Calculated properties

Task: estimate the PET-OMat-S (machine-learned potential) result for B₆AlSb₇ (space group Cm, monoclinic).
Answer: volume 20 Å³/atom

Task: estimate the PET-OMAD-S (machine-learned potential) result for CsNaTe (cesium sodium telluride) (space group P4/nmm, tetragonal).
Answer: volume 39 Å³/atom

Task: estimate the PBE result for TiMoN2 (space group P-6m2).
Answer: volume 10 Å³/atom

Task: estimate the MACE-MPA-0 (machine-learned potential) result for Sr₂HfZrO₆ (strontium hafnium zirconium oxide) (space group Amm2, orthorhombic).
Answer: volume 15 Å³/atom

Q: What does MACE-MPA-0 (machine-learned potential) give for AgCuHg (space group Imma)?
A: The volume is 18 Å³/atom.

Q: What does MACE-MPA-0 (machine-learned potential) give for TaWC₂ (tantalum tungsten carbide) (space group R3̄m, rhombohedral) (under uniaxial strain of +1.2% in the [11̄00] direction)?
A: The volume is 11 Å³/atom.

Task: estimate the PBE result for CsCl-type PtAl.
Answer: volume 15 Å³/atom

Q: What does PBE give for Mo4Ag (space group Fmmm)?
A: The volume is 16 Å³/atom.

Task: estimate the MACE-MPA-0 (machine-learned potential) result for Nb₄FeSi (niobium iron silicide) (space group P4/mcc, tetragonal).
Answer: volume 16 Å³/atom

Task: estimate the MACE-MPA-0 (machine-learned potential) result for SnSi₂Ge₃ (space group Imm2, orthorhombic) (+2.4% (001) biaxial strain).
Answer: volume 24 Å³/atom

Task: estimate the PBE+D3 result for ordered In₀.₅Ga₀.₅Se (space group P6̄m2, hexagonal).
Answer: volume 28 Å³/atom

Task: estimate the LDA result for Cu₂ZnSnS₄ (copper zinc tin sulfide) (space group I4̄2m, tetragonal).
Answer: volume 19 Å³/atom
Experiment gives Cu2ZnSnS4 (I-4) a volume of 20.02 Å³/atom (293 K, diffraction).